Calculated properties

r2SCAN+rVV10 run on Si4CGe3(11-20) surface (P3m1, no. 156), 9.2 Å film finished: computed E_g = 0.39 eV
N12 run on Ru6Mo, (001)-oriented film, about 12 Å thick ({210} on the underlying cubic axes), with Co for the outermost Ru finished: computed E_g = 0.00 eV
WC run on GaCoGe(110) surface (F-43m, no. 216), 11.8 Å film finished: computed E_g = 0.00 eV
GW (G₀W₀@r2SCAN) run on NaKO (Cmmm, no. 65) finished: computed E_g = 2.07 eV
HSE06 run on SnAg5, (010)-oriented film, about 9 Å thick ({110} on the underlying cubic axes) finished: computed E_g = 0.00 eV
MS1 run on AlNb4SiC2 (P-6m2, no. 187) finished: computed E_g = 0.00 eV
r2SCAN run on NbV4Fe5 (P4/mmm) (remark: doubtful) finished: computed E_g = 0.00 eV
HSE06 run on AuV(100) surface (P21/m, no. 11), 10.9 Å film finished: computed E_g = 0.00 eV
HSE06 run on scheelite hafnium germanate(101) surface, 4.4 Å film finished: computed E_g = 5.21 eV
LDA run on scheelite-type ScVO4 (I41/a), (001) surface, 10.6 Å film finished: computed E_g = 2.48 eV [experiment: bulk ScVO4 (I41/amd): optical gap = 3.49 eV (77 K, lowest band of the luminescence excitation spectrum)]
HSE12s run on InNb3 (P4/mmm, no. 123) finished: computed E_g = 0.00 eV [experiment: InNb3 (Pm-3n): band gap = 0 eV (a metal, no gap)]
HSE06 run on PtAg3 (R-3m) finished: computed E_g = 0.00 eV
r2SCAN run on Ca3ScAu4 (P4/mmm) finished: computed E_g = 0.00 eV
HSE06 run on Pb3Sn2STe4 (Imm2, no. 44) finished: computed E_g = 0.79 eV
HSE12s run on SnRuVTi(110) surface (F-43m, no. 216), 4.4 Å film finished: computed E_g = 0.00 eV
r2SCAN+D3(BJ) run on Sn3NbS8 (P2/m, no. 10), 2D form, 1 layer finished: computed E_g = 0.00 eV
HSE06 run on BiNbO4 (I41/a) finished: computed E_g = 4.12 eV [experiment: BiNbO4 (phase not stated): band gap = 2.6 eV]
vdW-DF2 run on Al4PtNi7 (Pm, no. 6) finished: computed E_g = 0.00 eV
HSE06 run on Zn2Ag8Sc(110) surface (C2/m, no. 12), 7.9 Å film finished: computed E_g = 0.00 eV
r2SCAN+SOC run on PtRb2Te2(100) surface (Immm, no. 71), 4.0 Å film finished: computed E_g = 0.00 eV
LDA run on HfPd3 (R-3m), (0001) surface, 11.5 Å film finished: computed E_g = 0.00 eV
HSE06 run on SnGaBaSb3(010) surface (P21/m, no. 11), 4.5 Å film finished: computed E_g = 0.87 eV
r2SCAN run on HfAuN (I4/mmm) finished: computed E_g = 0.00 eV
PBEsol run on AlLa2Si (Pmc21, no. 26) finished: computed E_g = 0.00 eV